Simulation summary

We ran PET-OMat-S+D3(BJ) (machine-learned potential) on VSn4S10 (C2/m) and found that its average volume per atom is 21.5 Å^3/atom.
We ran r2SCAN+D3(BJ) on monoclinic YCI (C2/m, #12) and found that its average volume per atom is 24.5 Å^3/atom. Measurements on it find a volume of 24.03 Å³/atom (diffraction).
We ran PET-MAD-S 1.6 (machine-learned potential) on orthorhombic Hf3Nb5N8 (Amm2, #38) and found that its average volume per atom is 11.2 Å^3/atom.
When rhombohedral ordered Ba0.5Sr0.5O (R-3m, #166) is calculated with r²SCAN, the average volume per atom is 19.2 Å^3/atom.
We ran SevenNet-0 (machine-learned potential) on ScGaAl2SiO8 (Cm) and found that its average volume per atom is 10.6 Å^3/atom.
When trigonal CoNi2O3 (P-3m1, #164) is calculated with MACE-MPA-0 (machine-learned potential), the average volume per atom is 9.8 Å^3/atom.
We ran GGA-PBE on tetragonal Al3NAs2 (I-4m2, #119) and found that its average volume per atom is 18.2 Å^3/atom.
We ran GGA-PBEsol on monoclinic Ta2MoC3 (C2/m, #12) and found that its average volume per atom is 10.7 Å^3/atom.
When orthorhombic CoCuSi2 (Pmc2_1, #26) is calculated with MACE-MPA-0 (machine-learned potential), the average volume per atom is 12.3 Å^3/atom.
When cubic ordered Al0.75Ga0.25P (P-43m, #215) is calculated with PET-MAD-S 1.6 (machine-learned potential), the average volume per atom is 20.5 Å^3/atom.
When monoclinic ordered Hf0.5Zr0.5Cl4 (P2, #3) is calculated with PBE+D3(BJ) (remark: doubtful), the average volume per atom is 27.4 Å^3/atom.
When monoclinic Ti2N2O (Cc, #9) is calculated with MACE-MPA-0 (machine-learned potential), the average volume per atom is 10.7 Å^3/atom.